According to DFT (r2SCAN), Ca2Fe3O8 [P-1] has a maximum local magnetic moment of 2.95 μ_B and an E(lowest non-FM order) − E(FM) of -88 meV per magnetic atom.
According to DFT (r2SCAN), NbMn2Fe4Ga6 [Immm] has a maximum local magnetic moment of 2.83 μ_B, a volume magnetization μ_0M of 0.85 T, a magnitude of the spin polarisation of the Fermi-level density of states of 22 % and an E(lowest non-FM order) − E(FM) of 29 meV per magnetic atom.
At the DFT (r2SCAN) level, perovskite EuNiO3 [Pnma] shows a maximum local magnetic moment of 6.05 μ_B, a volume magnetization μ_0M of 1.52 T, a magnitude of the spin polarisation of the Fermi-level density of states of 100 % and an E(lowest non-FM order) − E(FM) of 11 meV per magnetic atom.
At the r²SCAN+U level, Li5Fe2O7 [C2/c] shows a maximum local magnetic moment of 3.28 μ_B and an E(lowest non-FM order) − E(FM) of -27.5 meV per magnetic atom.
According to DFT (PBE), CsMnGeTe4 [I222] has a maximum local magnetic moment of 3.57 μ_B, a volume magnetization μ_0M of 0.00 T and an E(lowest non-FM order) − E(FM) of -65 meV per magnetic atom.
At the r²SCAN+U level, Fe4Mo3O13 [P1] shows a maximum local magnetic moment of 3.32 μ_B, a volume magnetization μ_0M of 0.19 T and an E(lowest non-FM order) − E(FM) of -10 meV per magnetic atom.
At the r²SCAN+rVV10 level, NaCuFe2O4 [P2_1] shows a maximum local magnetic moment of 3.48 μ_B, a volume magnetization μ_0M of 0.00 T and an E(lowest non-FM order) − E(FM) of -415 meV per magnetic atom.
According to DFT (PBE), BaDy2NiO5 [Immm] (remark: 4f moments left out) has a maximum local magnetic moment of 1.38 μ_B, a volume magnetization μ_0M of 0.00 T and an E(lowest non-FM order) − E(FM) of -143 meV per magnetic atom.
According to DFT (r2SCAN), Li2Ag5F12 [P-1] has a maximum local magnetic moment of 0.54 μ_B, a volume magnetization μ_0M of 0.00 T and an E(lowest non-FM order) − E(FM) of -22 meV per magnetic atom.
According to DFT (PBE), YFe(BO3)2 [R-3] has a maximum local magnetic moment of 3.86 μ_B, a volume magnetization μ_0M of 0.00 T and an E(lowest non-FM order) − E(FM) of -22 meV per magnetic atom.
At the DFT (r2SCAN) level, ZrTeI [P-1] shows a maximum local magnetic moment of 0.59 μ_B, a volume magnetization μ_0M of 0.00 T, a magnitude of the spin polarisation of the Fermi-level density of states of 0.0 % and an E(lowest non-FM order) − E(FM) of -4 meV per magnetic atom.
At the r²SCAN+U level, Sm2FeMoO6 [P2_1/c] (remark: 4f moments left out) shows a maximum local magnetic moment of 3.96 μ_B, a volume magnetization μ_0M of 0.19 T and an E(lowest non-FM order) − E(FM) of -122 meV per magnetic atom.
According to DFT (r2SCAN), Np2F9 [P422] has a maximum local magnetic moment of 2.62 μ_B, a volume magnetization μ_0M of 0.44 T and an E(lowest non-FM order) − E(FM) of 3.4 meV per magnetic atom.
According to DFT (r2SCAN), Li2Gd2InSn [P-6m2] has a maximum local magnetic moment of 7.28 μ_B, a volume magnetization μ_0M of 1.22 T, a magnitude of the spin polarisation of the Fermi-level density of states of 36 % and an E(lowest non-FM order) − E(FM) of 40 meV per magnetic atom.
At the DFT (r2SCAN) level, MnRuP [Pnma] shows a maximum local magnetic moment of 3.76 μ_B, a volume magnetization μ_0M of 0.00 T, a magnitude of the spin polarisation of the Fermi-level density of states of 0.0 % and an E(lowest non-FM order) − E(FM) of -55 meV per magnetic atom.
At the DFT (r2SCAN) level, SrPbFe2O5 [P4/mmm] shows a maximum local magnetic moment of 3.53 μ_B, a volume magnetization μ_0M of 0.00 T and an E(lowest non-FM order) − E(FM) of -366 meV per magnetic atom.
According to DFT (PBE), LiMnPdGe [F-43m] has a maximum local magnetic moment of 3.77 μ_B, a volume magnetization μ_0M of 0.81 T, a magnitude of the spin polarisation of the Fermi-level density of states of 97 % and an E(lowest non-FM order) − E(FM) of 140 meV per magnetic atom.
According to DFT (r2SCAN), MnCrMoO6 [P4_2nm] has a maximum local magnetic moment of 2.70 μ_B, a volume magnetization μ_0M of 0.00 T and an E(lowest non-FM order) − E(FM) of -18 meV per magnetic atom.
According to DFT (r2SCAN), FeCo2Ir5 [C2/m] has a maximum local magnetic moment of 3.22 μ_B, a volume magnetization μ_0M of 0.00 T, a magnitude of the spin polarisation of the Fermi-level density of states of 0.0 % and an E(lowest non-FM order) − E(FM) of -62.9 meV per magnetic atom.
According to DFT (r2SCAN), ZrCo6Ga6 [Immm] has a maximum local magnetic moment of 1.71 μ_B, a volume magnetization μ_0M of 0.00 T, a magnitude of the spin polarisation of the Fermi-level density of states of 0.0 % and an E(lowest non-FM order) − E(FM) of -10 meV per magnetic atom.
At the r²SCAN+U level, Li5CoCl8 [Immm] shows a maximum local magnetic moment of 2.97 μ_B, a volume magnetization μ_0M of 0.00 T and an E(lowest non-FM order) − E(FM) of -8 meV per magnetic atom.
At the DFT (PBE) level, YbPt3 [Pm-3m] shows a maximum local magnetic moment of 0.51 μ_B, a volume magnetization μ_0M of 0.11 T, a magnitude of the spin polarisation of the Fermi-level density of states of 65 % and an E(lowest non-FM order) − E(FM) of 3 meV per magnetic atom.
At the DFT (r2SCAN) level, GdPd7B2 [Fm-3m] (remark: the magnetic order is undecided) shows a maximum local magnetic moment of 7.03 μ_B, a volume magnetization μ_0M of 0.57 T, a magnitude of the spin polarisation of the Fermi-level density of states of 13 % and an E(lowest non-FM order) − E(FM) of 1 meV per magnetic atom.
At the DFT (r2SCAN) level, MgFeCrO4 [P4_122] shows a maximum local magnetic moment of 3.67 μ_B, a volume magnetization μ_0M of 0.33 T and an E(lowest non-FM order) − E(FM) of -178 meV per magnetic atom.
According to DFT (r2SCAN), NaCrAs [P4/nmm] has a maximum local magnetic moment of 3.12 μ_B, a volume magnetization μ_0M of 0.00 T, a magnitude of the spin polarisation of the Fermi-level density of states of 0.0 % and an E(lowest non-FM order) − E(FM) of -121 meV per magnetic atom.
According to DFT (r2SCAN), GdPd2Au2 [C2/m] has a maximum local magnetic moment of 7.05 μ_B, a volume magnetization μ_0M of 0.92 T, a magnitude of the spin polarisation of the Fermi-level density of states of 1 % and an E(lowest non-FM order) − E(FM) of 4 meV per magnetic atom.
According to r²SCAN+U, TiVF6 [P-1] has a maximum local magnetic moment of 1.59 μ_B, a volume magnetization μ_0M of 0.32 T and an E(lowest non-FM order) − E(FM) of 2.3 meV per magnetic atom.
At the r²SCAN+U level, CoVCl6 [R3] shows a maximum local magnetic moment of 2.66 μ_B, a volume magnetization μ_0M of 0.00 T and an E(lowest non-FM order) − E(FM) of -2 meV per magnetic atom.
According to DFT (r2SCAN), EuOs2Si2 [I4/mmm] has a maximum local magnetic moment of 6.69 μ_B, a volume magnetization μ_0M of 0.93 T, a magnitude of the spin polarisation of the Fermi-level density of states of 38 % and an E(lowest non-FM order) − E(FM) of 22 meV per magnetic atom.
According to r²SCAN+U, Li3MnFe2F12 [Imm2] has a maximum local magnetic moment of 4.04 μ_B, a volume magnetization μ_0M of 0.00 T and an E(lowest non-FM order) − E(FM) of -34 meV per magnetic atom.
At the DFT (r2SCAN) level, AgRuO3 [R-3c] shows a maximum local magnetic moment of 1.22 μ_B, a volume magnetization μ_0M of 0.00 T and an E(lowest non-FM order) − E(FM) of -97 meV per magnetic atom.
At the r²SCAN+U level, ferrous oxide [I4_1/a] shows a maximum local magnetic moment of 3.43 μ_B, a volume magnetization μ_0M of 0.00 T and an E(lowest non-FM order) − E(FM) of -31.4 meV per magnetic atom. Measurements on FeO (Fm-3m) find an ordered moment of 4.03 μB (for Fe, for the composition Fe₀.₉₉O, at 8 K, by neutron diffraction, on a powder).